Computed values

Calculations on SrBiSbO<sub>6</sub> [P312, no. 149] with hybrid DFT (HSE06) yield a ΔE<sub>f</sub> of -1.61 eV atom⁻¹.

Calculations on Sr2FeScO5 [Pmc21] with r²SCAN+U yield a bulk modulus B<sub>0</sub> of 120 GPa.

With DFT (r2SCAN), we obtain for Sn<sub>2</sub>GeO<sub>6</sub> [Pbcn, no. 60] a density of 6.87 g/cc, an energy relative to competing phases of 49 meV/atom and a cohesive energy of the solid of 4.85 eV atom⁻¹.

With r²SCAN+rVV10, we obtain for K<sub>2</sub>Sc<sub>6</sub>Te<sub>9</sub> [P6<sub>3</sub>/mcm, no. 193] a G-modulus of 20 GPa and an elastic modulus (E) of 49 GPa.

Calculations on NaSn<sub>8</sub>Ge<sub>22</sub>MoTe<sub>32</sub> [Cm, no. 8] with r²SCAN+rVV10 (remark: with spin-orbit coupling) yield an energy relative to competing phases of 66 meV/atom.

With DFT (r2SCAN), we obtain for the (111) surface plane of Hf<sub>2</sub>MnIr [P4/mmm, no. 123] (spin-unpolarized) a work function of 4.34 eV.

With hybrid DFT (HSE06), we obtain for ordered In<sub>0.5</sub>Ga<sub>0.5</sub>N [P-4m2, no. 115] a ΔE<sub>f</sub> of -0.19 eV atom⁻¹.

Calculations on ordered Ge<sub>0.5</sub>Si<sub>0.5</sub>O<sub>2</sub> [C2, no. 5] with DFT (r2SCAN) yield a ΔE<sub>f</sub> of -2.37 eV atom⁻¹.

Calculations on Ag<sub>12</sub>Hg<sub>5</sub>PdGe<sub>6</sub>S<sub>24</sub> [P1, no. 1] with r²SCANh yield a density of 5.48 g/cc.

With DFT (r2SCAN), we obtain for MgFeIr<sub>2</sub> [P4/mmm, no. 123] a density of 13.65 g/cc, a cohesive energy of the solid of 5.42 eV atom⁻¹ and a N(E<sub>F</sub>) of 0.27 per eV per atom.

Calculations on SrNb<sub>2</sub>Se<sub>4</sub> [P2<sub>1</sub>/m, no. 11] with r²SCAN+rVV10 yield a G-modulus of 30 GPa and an elastic modulus (E) of 79 GPa.

Calculations on the (100) surface plane of Ti<sub>2</sub>Fe<sub>4</sub>GeSi [P4/mmm, no. 123] (spin-unpolarized) with DFT-PBEsol yield a surface formation energy of 3.16 J m-2.

Calculations on Zr<sub>2</sub>BS MAX phase with DFT (r2SCAN) yield a ΔE<sub>f</sub> of -1.38 eV atom⁻¹.

Calculations on Al<sub>4</sub>Sb<sub>2</sub>Te<sub>2</sub>Se [Cc, no. 9] with an optimally tuned hybrid (PBE-based) yield an optimally tuned α<sub>SR</sub> of 29.6 % and a second central moment of the Wannier function used in the tuning procedure of 3.87 Å².

With hybrid DFT (HSE06), we obtain for SrCa(SO4)2 [P-1] a V/N of 12.8 Å^3/atom.

Calculations on Cu<sub>2</sub>Mg<sub>10</sub>Zn<sub>13</sub>Te<sub>24</sub> [Pm, no. 6] with DFT (r2SCAN) yield a V/N of 30.1 Å^3/atom.

Calculations on the H interstitial (H<sub>i</sub>) in HfTa<sub>3</sub>C<sub>4</sub> [Pm-3m, no. 221] with DFT (r2SCAN) yield a single-atom hydrogen binding energy in the host of -1.99 eV, a change in cell volume induced by one extra hydrogen atom of 3.1 Å³ and a M<sub>tot</sub>(host cell + one H atom) − M<sub>tot</sub>(host cell) of 0.00 Bohr magnetons.

Calculations on V<sub>6</sub>MoSe<sub>11</sub>S<sub>3</sub> [R3, no. 146] with r²SCAN+D4 yield an energy per unit area required to peel a layer from the bulk of 18.8 meV Å⁻².

Calculations on Sr<sub>3</sub>Ge<sub>2</sub>Te<sub>6</sub> [R-3c, no. 167] with hybrid DFT (HSE06) yield a ΔE<sub>f</sub> of -1.04 eV atom⁻¹.

Calculations on the (001) surface plane of GaTi<sub>4</sub>Ge<sub>2</sub>AsO<sub>16</sub> [Pmma, no. 51] with HSE06, as a correction to r²SCAN yield an E<sub>vac</sub> − E<sub>VBM</sub> (HSE06) of 8.86 eV and a depth of the HSE06 conduction band minimum below the vacuum level of 5.90 eV.

With DFT (r2SCAN), we obtain for WSi2O7 [P4212] a bulk modulus B<sub>0</sub> of 83 GPa.

With DFT (r2SCAN), we obtain for TlAgMgCdSe<sub>4</sub> [I-4, no. 82] (spin-unpolarized) a density of 5.60 g/cc and a cohesive energy of the solid of 2.90 eV atom⁻¹.

With r²SCAN+rVV10 for the defects, against the other code's G0W0 band edges, we obtain for Rb<sub>3</sub>NbTeS<sub>3</sub> [P1, no. 1] an E<sub>CBM</sub>(G0W0) − E<sub>F</sub> at the n-type doping limit of 0.36 eV.

Calculations on cristobalite-type boron arsenate [I-4, no. 82] with r²SCAN+rVV10 yield a bulk modulus B<sub>0</sub> of 60 GPa. In the lab, BAsO4 (I-4) shows a bulk modulus of 49 GPa (powder, high-pressure X-ray diffraction).